Simulation summary

## L12 Pt3Ag (Pm-3m), Ta substituting for Pt, 1 in 24
HSE06 results
density of states within about 0.4 eV of the Fermi level: 0.531 states/eV per atom

## LaIrAl3 (I4mm), (100) surface, 10.7 Å film
MGGAC results
density of states within about 0.2 eV of the Fermi level: 0.671 states/eV per atom

## In2Ga3AlN6 (R3)
TASK results
calculated widest gap near the Fermi level: 2.300 eV
calculated gap between filled and empty levels: 2.300 eV

## NaCuCdS2 (P3m1), Al_Cd, 1/9 substitution
optPBE-vdW results
remark: doubtful
substitution energy: -0.24 eV

## alpha-tin (Fd-3m), Br_Sn, 1/32 substitution
r2SCAN results
density of states within about 0.4 eV of the Fermi level: 0.143 states/eV per atom

## Sr3CaSn2O8 (Amm2)
r2SCAN results
volume: 14.6 Å³ per atom

## ordered AlP0.5As0.5 (P-6m2)
PBEsol+D3(BJ) results
calculated band gap: 0.00 eV

## Ge11Si (C2), Sn_Ge (site 4 of 8), 1/33 substitution
r2SCAN results
lattice constant a: 5.676 Å
lattice constant b: 17.01 Å
lattice constant c: 5.679 Å
mean distance from the doped site to its 4 nearest neighbours: 2.582 Å
change in volume per atom: 1.369 %

## Co5Ni (P-62m), neutral Co vacancy (next to 10 Co and 2 Ni), 36-atom cell, Ni-rich
PBEsol results
defect formation energy: 2.07 eV

## NaBa3TaO6 (R-3c), Bi_Ta, 1/4 substitution
r2SCAN results
calculated widest gap near the Fermi level: 2.913 eV
calculated gap between filled and empty levels: 2.913 eV

## (11-20)-oriented VSn2 surface (P6422), 11.3 Å thick
r2SCAN results
density of states within about 0.2 eV of the Fermi level: 0.530 states/eV per atom
spin polarisation near the Fermi level: -25.16 %
largest spin moment on one atom: 2.655 μB

## (10-10)-oriented Sr2Zn6Ga3 surface (P-62m), 6.7 Å thick
HSE06 results
remark: doubtful: it includes the strain energy of another functional's geometry
surface energy: 0.74 J/m²

## (100)-oriented NaAuI3 surface (C2/m), 11.0 Å thick
WC results
ionization potential: 5.69 eV

## (100)-oriented Sr2CuCrO3S surface (P4/nmm), 3.9 Å thick
r2SCAN+rVV10 results
largest spin moment on one atom: 2.409 μB

## zirconium disilicide (ZrSi2) (Cmcm), Mn_Si (next to 2 Si and 6 Zr), 1/36 substitution
rMS-RPBEl results
remark: doubtful: it includes the strain energy of another functional's geometry
substitution energy: 0.90 eV

## Mg4IrPtAl2 (P-6m2), Zn substituting for Pt, 1 in 4
r2SCAN+SOC results
remark: doubtful
density of states within about 0.4 eV of the Fermi level: 0.331 states/eV per atom

## Ni6Co3Cu2Al (Immm)
PBEsol results
mean distance from Co to its 12 nearest neighbours: 2.474 Å

## TiRuSi (Pnma)
r2SCAN results
volume: 14.4 Å³ per atom
observed: TiRuSi (Ima2): volume 14.16 Å³/atom (diffraction)

## WSn3S4Se4 (R3m), P_S (next to 3 Sn), 1/8 substitution
SevenNet-l3i5 (machine-learned potential) results
substitution energy: 1.16 eV

## gallium vanadate (GaVO4) (Cmcm), Sn_Ga, 1/6 substitution
BEEF-vdW results
net spin moment of the cell: 0.996 μB
largest spin moment on one atom: 0.221 μB

## CsFeGaF6 (P312), (11-20) surface, 5.4 Å film
HSE06 results
remark: doubtful: the result may have an error that comes from the set-up or the analysis
largest spin moment on one atom: 3.439 μB

## LaYSbBi (R3m), As_Sb, 1/7 substitution
r2SCAN results
lattice constant a: 4.536 Å
lattice constant c: 22.19 Å
mean distance from the doped site to its 6 nearest neighbours: 3.088 Å
change in volume per atom: -1.230 %

## (110)-oriented MgAgAs-type LuPtSb surface, 11.4 Å thick
HSE06 results
electron affinity: 3.64 eV

## Rb2SrZn2SeS3 (Cm)
LDA results
mean electron mass: 0.24 electron masses